DFT results

crystal  symmetry  system  theory  remark  result  measured
Ga6AlAs6Sb  P1  neutral Al-on-Ga antisite (site 1 of 6), 28-atom cell, from the pure elements  SevenNet-l3i5 (machine-learned potential)  -  energy of formation -0.24 eV  -
MgZnO2  R-3m  (11-20) surface, 7.6 Å film  DFT (PBE)  -  specific surface energy 1.76 J/m^2  -
HfSn3O8  #5  -  DFT (PBE)  -  density ρ 3.577 g/cm³; mean distance to the closest neighbouring atom 1.953 Å; unit-cell parameter a 8.455 Å; cell length b 8.665 Å; lattice parameter c 8.398 Å; β (conventional cell) 90.37 °  -
SnSSe  Pm  -  HSE06@PBE  -  theoretical smallest valence-to-conduction band gap at the same k-point 1.484 eV  -
KNi2S2  I4/mmm  -  DFT (PBE)  doubtful  net spin moment 0.17 μB/atom  -
Bi2Sb2SeTe5  #6  two-dimensional crystal, 2-layer slab  rev-vdW-DF2  doubtful  valence band maximum below the vacuum level 4.98 eV  -
4H-SnS2  P63mc  sheet, 1 layer  HSE06@PBE  -  theoretical band gap 2.38 eV  bulk SnS2 (4-layer polytype, P63mc): band gap 2.22 eV (optical absorption)
defect chalcopyrite zinc gallium sulfide  -  Pb_Ga center (site 1 of 2), 1 in every 10 substituted  PBE+D3  -  net magnetic moment of the simulation cell (spin only) 1 μ_B; maximum spin magnetic moment on a single atom 0.176 μ_B  -
In4Se3S  C2/m  sheet, 1 layer  PBEsol+D3  doubtful  CBM depth below vacuum 4.19 eV  -
half-Heusler yttrium platinum bismuth (110) surface  -  4.8 Å thick film  DFT (PBE)  -  specific surface energy 0.93 J/m^2  -
W3MoS8  #25  Va_W[0] center (site 3 of 3), 24-atom supercell  rev-vdW-DF2  -  average outward displacement of the defect's nearest neighbors 0.006 Å; displacement d_max of the most displaced host atom 0.079 Å  -
VMnSi4 (100) surface  #12  7.5 Å thick film  DFT (PBEsol)  doubtful  electron work function 4.78 eV  -
TiHfCN (11-20) surface  #160  4.7 Å thick film  DFT (PBEsol)  -  electronic DOS in a window of about ±0.2 eV centered on the Fermi energy 0.337 states/eV per atom  -
nickel (Ni)  #225  -  DFT (LDA)  -  electronic DOS in a window of about ±0.2 eV centered on the Fermi energy 1.828 states/eV per atom; Fermi velocity averaged over the Fermi surface 2.618 10⁵ m/s; degree of spin polarisation around E_F -79.09 %; maximum spin magnetic moment on a single atom 0.571 μ_B  ordered moment 0.62 μB (for Ni, neutron scattering)
MoSTe  #160  two-dimensional crystal, 2-layer slab  DFT (LDA)  doubtful  CBM depth below vacuum 5.94 eV  -
m-zirconium oxide  -  N_O center (4-fold site), 12.5% N doping  DFT (r2SCAN)  -  theoretical max. energy gap near E_F 2.306 eV; theoretical HOMO-LUMO gap 0.890 eV  undoped ZrO2 (P21/c): band gap 5.5 eV